1. wurtzite InN (P6_3mc, No. 186): GGA-PBE (remark: doubtful) stiffness matrix element C44 45.09 GPa, νH 0.314, theoretical Vickers hardness (Hv, empirical model) 7.721 GPa, longitudinal sound velocity vl (polycrystalline) 5.361 km s⁻¹, isotropic aggregate VS 2.791 km s⁻¹, θD from the mean sound velocity 366.8 K [experiment: Vickers hardness 11.2 GPa, Debye temperature 660 K (wurtzite, calorimetric, calorimetry); InN (P63mc): C44 55 GPa (film, grazing-incidence inelastic x-ray scattering)]
2. Zr4CoAg (I422, No. 97): EAM (force field) stiffness matrix element C44 38.32 GPa
3. Co5Ag6Ni (P3m1, No. 156): PET-OMat-S (machine-learned potential) stiffness matrix element C44 29.08 GPa, νH 0.352, longitudinal sound velocity vl (polycrystalline) 4.304 km s⁻¹, isotropic aggregate VS 2.057 km s⁻¹, θD from the mean sound velocity 282.8 K
4. CsCl-type ScAg: r²SCAN stiffness matrix element C44 47.39 GPa, νH 0.322, longitudinal sound velocity vl (polycrystalline) 4.641 km s⁻¹, isotropic aggregate VS 2.378 km s⁻¹, θD from the mean sound velocity 292.2 K
5. Pb2CGe (P3m1, No. 156): MACE-MPA-0 (machine-learned potential) stiffness matrix element C44 17.01 GPa
6. B2 TiOs: DFT-LDA stiffness matrix element C44 128.1 GPa, νH 0.280, longitudinal sound velocity vl (polycrystalline) 5.807 km s⁻¹, isotropic aggregate VS 3.210 km s⁻¹, θD from the mean sound velocity 441.7 K
7. TiMoC (P3m1): SevenNet-l3i5 (machine-learned potential) stiffness matrix element C44 80.39 GPa, νH 0.322, longitudinal sound velocity vl (polycrystalline) 6.803 km s⁻¹, isotropic aggregate VS 3.488 km s⁻¹, θD from the mean sound velocity 498.6 K
8. Ni4AlSi (P-6m2, No. 187): SevenNet-l3i5 (machine-learned potential) stiffness matrix element C44 28.39 GPa
9. InAlO3 (R3c, No. 161): SevenNet-0+D3(BJ) (machine-learned potential) stiffness matrix element C44 79.37 GPa, νH 0.281, longitudinal sound velocity vl (polycrystalline) 6.843 km s⁻¹, isotropic aggregate VS 3.774 km s⁻¹, θD from the mean sound velocity 575.0 K
10. Sc2InN3 (I4/mmm, No. 139): PET-OMAD-S (machine-learned potential) stiffness matrix element C44 121.9 GPa, νH 0.236, longitudinal sound velocity vl (polycrystalline) 7.766 km s⁻¹, isotropic aggregate VS 4.565 km s⁻¹, θD from the mean sound velocity 664.8 K
11. ScS (Fm-3m, No. 225), with the lattice vectors of LaS: GGA-PBE stiffness matrix element C44 18.35 GPa, νH 0.164
12. CoPdNi (P3m1, No. 156): EAM (force field) stiffness matrix element C44 49.02 GPa, νH 0.344, longitudinal sound velocity vl (polycrystalline) 4.873 km s⁻¹, isotropic aggregate VS 2.377 km s⁻¹, θD from the mean sound velocity 342.1 K
13. Hg2SeTe (P3m1, No. 156): PET-OMat-S (machine-learned potential) stiffness matrix element C44 11.55 GPa, νH 0.336, longitudinal sound velocity vl (polycrystalline) 2.671 km s⁻¹, isotropic aggregate VS 1.329 km s⁻¹, θD from the mean sound velocity 137.1 K
14. Au2BiScO4 (P-3m1, No. 164): MACE-MPA-0 (machine-learned potential) stiffness matrix element C44 18.20 GPa, νH 0.375, longitudinal sound velocity vl (polycrystalline) 3.841 km s⁻¹, isotropic aggregate VS 1.717 km s⁻¹, θD from the mean sound velocity 228.0 K
15. Fe6PtPd (P4/mmm, No. 123): EAM (force field) stiffness matrix element C44 82.73 GPa
16. ScAlAs2 (P3m1): PET-OMat-S (machine-learned potential) stiffness matrix element C44 6.51 GPa, νH 0.396, longitudinal sound velocity vl (polycrystalline) 4.606 km s⁻¹, isotropic aggregate VS 1.912 km s⁻¹, θD from the mean sound velocity 216.9 K
17. CdHgSe2 (P-4m2, No. 115): RPBE stiffness matrix element C44 17.87 GPa, νH 0.358, longitudinal sound velocity vl (polycrystalline) 3.041 km s⁻¹, isotropic aggregate VS 1.431 km s⁻¹, θD from the mean sound velocity 151.3 K
18. Fe (Fm-3m, No. 225): PW91 (remark: doubtful) stiffness matrix element C44 184.9 GPa, νH 0.307, longitudinal sound velocity vl (polycrystalline) 7.210 km s⁻¹, isotropic aggregate VS 3.805 km s⁻¹, θD from the mean sound velocity 583.0 K [experiment: Fe (Im-3m): Poisson's ratio 0.29 (Armco iron), longitudinal speed of sound 6 km/s (polycrystal, Armco iron, commercial purity), transverse speed of sound 3.25 km/s; Fe (phase not stated): Debye temperature 467 K (calorimetric, approximate high-temperature limit)]
19. CsTlF2 (P4/mmm, No. 123): PET-MAD-S 1.6 (machine-learned potential) stiffness matrix element C44 8.67 GPa, νH 0.326, longitudinal sound velocity vl (polycrystalline) 2.691 km s⁻¹, isotropic aggregate VS 1.367 km s⁻¹, θD from the mean sound velocity 156.9 K
20. Nb3AlC2 (P6_3/mmc, No. 194): MACE-MPA-0 (machine-learned potential) stiffness matrix element C44 127.6 GPa, νH 0.273, longitudinal sound velocity vl (polycrystalline) 7.481 km s⁻¹, isotropic aggregate VS 4.183 km s⁻¹, θD from the mean sound velocity 579.9 K
21. InAl2Bi3 (P3m1, No. 156): PET-OMat-S (machine-learned potential) stiffness matrix element C44 15.39 GPa, νH 0.285, longitudinal sound velocity vl (polycrystalline) 3.076 km s⁻¹, isotropic aggregate VS 1.687 km s⁻¹, θD from the mean sound velocity 169.9 K
22. Li3Ge (Fm-3m, No. 225): r2SCAN+D3(BJ) stiffness matrix element C44 49.09 GPa, νH 0.200
23. Ca2TiGeO6 (P4/mmm, No. 123): CHGNet 0.3.0 (machine-learned potential) stiffness matrix element C44 93.95 GPa, νH 0.279, longitudinal sound velocity vl (polycrystalline) 8.520 km s⁻¹, isotropic aggregate VS 4.719 km s⁻¹, θD from the mean sound velocity 696.7 K
24. lonsdaleite Ge: MACE-MPA-0 (machine-learned potential) stiffness matrix element C44 41.48 GPa